Computed values

Calculations on Au1 Ba4 Ga1 (P4/mmm) with LDA (VWN) (remark: doubtful) yield a density of states within about 0.2 eV of the Fermi energy of 1.080 states/eV per atom.
With DFT-PBEsol, we obtain for Ge2 Pb2 Si1 (Cm) a mean atomic volume of 28 Å³/atom.
Calculations on NaSrAs (F-43m) with DFT-PBEsol yield a mean atomic volume of 30 Å³/atom. In experiments on NaSrAs (P-62m), the volume is 27.04 Å³/atom (diffraction).
With MS2, we obtain for Ge3 Pb5 (P-43m) a calculated Eg of 0.0 eV.